Computed values

According to r2SCAN, Sr₄Al₆WO₁₆ (I4̄) (remark: without LO-TO splitting) has a highest-frequency Γ mode without LO–TO splitting of 980 cm⁻¹.
According to r²SCAN+rVV10, NaLiI₂ (Pna2₁) (remark: without LO-TO splitting) has a highest-frequency Γ mode without LO–TO splitting of 301 cm⁻¹.
At the HSE06 level, vacancy-ordered double perovskite caesium hexachlorogermanate (Fm3̄m) (remark: without LO-TO splitting) shows a highest-frequency Γ mode without LO–TO splitting of 309 cm⁻¹.
At the r2SCAN level, Nb₃O₇Cl (Pnma) (remark: without LO-TO splitting) shows a highest-frequency Γ mode without LO–TO splitting of 1003 cm⁻¹.
At the r2SCAN level, NaBaH3 (R-3c) (remark: without LO-TO splitting) shows a highest-frequency Γ mode without LO–TO splitting of 1148 cm⁻¹.
According to r2SCAN, Ba2Ca(BO3)2 (R-3m) (remark: without LO-TO splitting) has a highest-frequency Γ mode without LO–TO splitting of 1230 cm⁻¹.
At the r²SCAN+D4 level, bismuth tellurium bromide (BiTeBr) (P3m1) (remark: without LO-TO splitting) shows a highest-frequency Γ mode without LO–TO splitting of 161 cm⁻¹. Measurements on it find a highest zone-centre phonon of 152 cm⁻¹ (ambient-pressure layered phase, BiTeI type, single crystal, 300 K, Raman spectroscopy).
According to r2SCAN, CaSnF₆ (R3̄) (remark: without LO-TO splitting) has a highest-frequency Γ mode without LO–TO splitting of 613 cm⁻¹.
At the r2SCAN level, HoCu3I6 (Pmn21) (remark: without LO-TO splitting) shows a highest-frequency Γ mode without LO–TO splitting of 193 cm⁻¹.
According to r²SCAN+rVV10, lambda-Ta2O5 (Pbam) (remark: without LO-TO splitting) has a highest-frequency Γ mode without LO–TO splitting of 881 cm⁻¹.
According to r²SCAN+rVV10, NaCaLaN₂ (P3m1) (remark: without LO-TO splitting) has a highest-frequency Γ mode without LO–TO splitting of 449 cm⁻¹.
According to r²SCAN+rVV10, Ga2O3 (R3m) (remark: without LO-TO splitting) has a highest-frequency Γ mode without LO–TO splitting of 728 cm⁻¹. Measurements on Ga2O3 (beta, monoclinic, C2/m) find a highest zone-centre phonon of 767.3 cm⁻¹ (293 K, polarized micro-Raman).
At the r2SCAN level, CsLuO₂ (Ima2) (remark: without LO-TO splitting) shows a highest-frequency Γ mode without LO–TO splitting of 724 cm⁻¹.
At the r²SCAN+rVV10 level, BaPTe₃ (P2₁/c) (remark: without LO-TO splitting) shows a highest-frequency Γ mode without LO–TO splitting of 400 cm⁻¹.
At the r2SCAN level, Tm₃ScTe₆ (C2/m) (remark: without LO-TO splitting) shows a highest-frequency Γ mode without LO–TO splitting of 186 cm⁻¹.
According to r²SCAN+rVV10, GeOS (Cmc2₁) (remark: without LO-TO splitting) has a highest-frequency Γ mode without LO–TO splitting of 879 cm⁻¹.
At the r2SCAN level, KZnScTe₃ (Cmmm) (remark: without LO-TO splitting) shows a highest-frequency Γ mode without LO–TO splitting of 239 cm⁻¹.
At the r²SCAN+rVV10 level, elpasolite cesium lithium yttrium bromide (remark: without LO-TO splitting) shows a highest-frequency Γ mode without LO–TO splitting of 228 cm⁻¹.
According to r2SCAN, MgAl2S4 (Fd-3m) (remark: without LO-TO splitting) has a highest-frequency Γ mode without LO–TO splitting of 424 cm⁻¹.
According to r2SCAN, Bi(C₂O₄)F (C2/m) (remark: without LO-TO splitting) has a highest-frequency Γ mode without LO–TO splitting of 1658 cm⁻¹.
At the r²SCAN+rVV10 level, lithium trifluoroberyllate (LiBeF₃) (Ama2) (remark: without LO-TO splitting) shows a highest-frequency Γ mode without LO–TO splitting of 882 cm⁻¹.
According to r2SCAN, La₃O₃(BO₃) (Cmc2₁) (remark: without LO-TO splitting) has a highest-frequency Γ mode without LO–TO splitting of 1180 cm⁻¹.
According to PBEsol, Na₂Be(CN₂)₂ (Pn3̄m) (remark: without LO-TO splitting) has a highest-frequency Γ mode without LO–TO splitting of 2267 cm⁻¹.
At the r²SCAN+rVV10 level, cotunnite-type CaCl2 (Pnma) (remark: without LO-TO splitting) shows a highest-frequency Γ mode without LO–TO splitting of 257 cm⁻¹.
According to r²SCAN+rVV10, sodium trifluoroberyllate (NaBeF₃) (C222₁) (remark: without LO-TO splitting) has a highest-frequency Γ mode without LO–TO splitting of 968 cm⁻¹.
At the r2SCAN level, Y₂OS₂ (P2₁/c) (remark: without LO-TO splitting) shows a highest-frequency Γ mode without LO–TO splitting of 516 cm⁻¹.
At the r2SCAN level, rubidium silicofluoride (Rb₂SiF₆) (Fm3̄m) (remark: without LO-TO splitting) shows a highest-frequency Γ mode without LO–TO splitting of 725 cm⁻¹. Measurements on it find a highest zone-centre phonon of 732 cm⁻¹ (powder, infrared absorption in Nujol mull).
At the r²SCAN+rVV10 level, PbBrCl₃ (P2₁/m) (remark: without LO-TO splitting) shows a highest-frequency Γ mode without LO–TO splitting of 311 cm⁻¹.
At the r2SCAN level, NaIO2F2 (Cmcm) (remark: without LO-TO splitting) shows a highest-frequency Γ mode without LO–TO splitting of 864 cm⁻¹.
At the r2SCAN level, CsIF (I4/mmm) (remark: without LO-TO splitting) shows a highest-frequency Γ mode without LO–TO splitting of 238 cm⁻¹.
At the r²SCAN+rVV10 level, Ra3BaI8 (Pm-3m) (remark: without LO-TO splitting) shows a highest-frequency Γ mode without LO–TO splitting of 89 cm⁻¹.
According to r2SCAN, MgBe₂As₂ (P3̄m1) (remark: without LO-TO splitting) has a highest-frequency Γ mode without LO–TO splitting of 486 cm⁻¹.